Calculated properties

Crystal, Symmetry, Method, Heat of formation [eV atom⁻¹], measured
tetragonal intermetallic Cs8ZnIn10, "P4/nnc, no. 126", r2SCAN meta-GGA, -0.28, -
orthorhombic nickel diantimonide, "Pnnm, no. 58", r2SCAN meta-GGA, -0.19, formation enthalpy -74.1 kJ/mol (ε)
InAl4P5, I-4, HSE06 hybrid DFT, -0.66, -
rhombohedral KB4N4, "R3m, no. 160", r2SCAN+rVV10, -1.20, -
orthorhombic intermetallic NiCu3Zn2, "Pmmm, no. 47", r2SCAN meta-GGA, -0.12, -
KZnCrO4F, C2/c, r2SCAN meta-GGA, -2.10, -
rhombohedral indium aluminum fluoride In3AlF6, "R-3, no. 148", r2SCAN meta-GGA, -2.62, -
hexagonal magnesium hafnium boride Mg2HfB6, "P6/mmm, no. 191", r2SCAN meta-GGA, -0.45, -
tetragonal chalcocite (cuprous sulfide), -, HSE06 hybrid DFT, -0.28, Cu2S (phase not stated): formation enthalpy -0.275 eV/atom
CsCdSb, P63/mmc, r2SCAN+rVV10, -0.52, -
Pb4MgSeS4, C2/m, r2SCAN+rVV10, -0.83, -
orthorhombic sodium carbide NaC4, "Immm, no. 71", r2SCAN+rVV10, 0.03, -
rhombohedral Ge3SiTe6, "R3, no. 146", r2SCAN+rVV10, -0.04, -
BF3, Cmc21, r2SCAN+rVV10, -3.01, -
monoclinic intermetallic Ba2Pt5Hg, "P2/m, no. 10", r2SCAN meta-GGA, -0.65, -
tetragonal actinium cobalt carbide AcCoC2, "P41, no. 76", r2SCAN meta-GGA, -0.18, -
AgAuAs2Te2, P-1, r2SCAN+rVV10, -0.01, -
monoclinic potassium manganese vanadium oxide K2MnV2O7, "C2/c, no. 15", r2SCAN+rVV10, -2.50, -
CsAl5S8, I-4m2, r2SCAN meta-GGA, -1.34, -
PoTe3O12, R-3, r2SCAN meta-GGA, -0.81, -
monoclinic CdZnIn4Sn2As8, "C2, no. 5", rev-vdW-DF2, -0.17, -
triclinic In5SnSb3Te, "P1, no. 1", r2SCAN+rVV10, -0.20, -
CuSbS2, C2/c, r2SCAN+rVV10, -0.29, "CuSbS2 (Pnma): formation enthalpy -126.9 kJ/mol, or -0.3288 eV/atom (powder, 298 K, EMF with a Cu+ solid electrolyte)"
cubic potassium magnesium bromide K6MgBr8, "Fm-3m, no. 225", r2SCAN meta-GGA, -1.93, -